formula & space group & case & experiment & method & calculated electronic band gap [eV] \\
\hline
AgScS$_2$ & #5 & - & - & HSE06 & 1.94 \\
Zn$_3$BeTe$_4$ & #121 & - & - & MN15 & 3.66 \\
Al$_4$W$_3$VNb$_4$ & #10 & - & - & PBEsol & 0.00 \\
MoHfSi$_4$C$_6$ & #25 & - & - & HSE12s & 0.00 \\
FeV$_3$ & #223 & - & - & AM05 & 0.00 \\
CdNa$_2$GeSeS$_3$ & #8 & - & - & PBEsol & 1.95 \\
BiTeF & #186 & - & - & PBEsol+D3(BJ) & 1.23 \\
MgCd3Se4 & R3m & - & - & DD-RSH-CAM & 2.45 \\
RbY2InS4 & P-6m2 & - & - & PBEsol & 1.45 \\
TlRhNbLi & #216 & - & - & PBE0 & 1.96 \\
Cs2CaCl2I2 & I4/mmm & +3% uniaxial strain along [100], other dimensions held & - & B3PW91 & 5.72 \\
α-trisilicon tetranitride & #159 & strained +4.5% in shear between [0001] and [11$\bar{2}$0] & unstrained Si3N4 (P31c): optical gap 5.6 eV (powder, diffuse reflectance edge) & CAM-B3LYP & 9.38 \\
α-molybdenum(IV) telluride & - & - & band gap 1.0 eV (2H, indirect, bulk) & PBEsol+DMFT & 0.78 \\
AlGaInP$_3$ & #20 & - & - & evGW0@r²SCAN & 2.16 \\
Al$_5$C$_3$N & #186 & -3% isotropic strain within the (10$\bar{1}$0) plane & unstrained Al5C3N (alloy, P63/mmc): band gap 2.2 eV & HSE12s & 1.13 \\
BiSb$_3$STe$_5$ & #160 & - & - & DD-r²SCANH & 0.50 \\